Cd4HgS2Se3 (space group P1) | HSE06 hybrid DFT | calculated largest energy gap near the Fermi level 1.315 eV | calculated gap between the highest occupied and lowest unoccupied levels 1.315 eV
GaO₆Sr₂Ta (space group Fm3̄m) | DD-RSH-CAM | calculated largest energy gap near the Fermi level 7.030 eV | calculated gap between the highest occupied and lowest unoccupied levels 7.030 eV
AgCNO (space group Cmcm), Cu_Ag defect, 25% Cu doping | HSE06+D3 | calculated largest energy gap near the Fermi level 3.413 eV | calculated gap between the highest occupied and lowest unoccupied levels 3.413 eV; vs experiment: undoped AgCNO (Cmcm): optical gap = 4.0 eV (optical)
YGaAl6N8 (space group P-42m), neutral Al vacancy (site 2 of 3), 32-atom cell | HSE06 hybrid DFT | calculated largest energy gap near the Fermi level 1.456 eV | calculated gap between the highest occupied and lowest unoccupied levels 0.000 eV | net spin magnetic moment per cell 3 μ_B | largest on-site spin moment 0.532 μ_B
GeO₈Sc₄ (space group C2/m) | r²SCANh | calculated largest energy gap near the Fermi level 4.923 eV | calculated gap between the highest occupied and lowest unoccupied levels 4.923 eV
CdMg₂O₈Zn₅ (space group P3m1) | GW (G0W0 from PBE) | calculated largest energy gap near the Fermi level 1.385 eV | calculated gap between the highest occupied and lowest unoccupied levels 1.385 eV
Ge₃Se₅Sn₃Te (space group P1), Sn_Ge⁰ defect (next to 6 Se), 36 atoms/cell | r²SCANh | calculated largest energy gap near the Fermi level 0.566 eV | calculated gap between the highest occupied and lowest unoccupied levels 0.566 eV
Bi₂OS₂ (space group Ibam) | HSE06 hybrid DFT | calculated largest energy gap near the Fermi level 1.855 eV | calculated gap between the highest occupied and lowest unoccupied levels 1.855 eV; vs experiment: Bi2OS2 (P4/nmm): optical gap = 0.99 eV (from a Tauc plot that assumes a direct transition, at an unstated temperature, by diffuse reflectance, on a powder)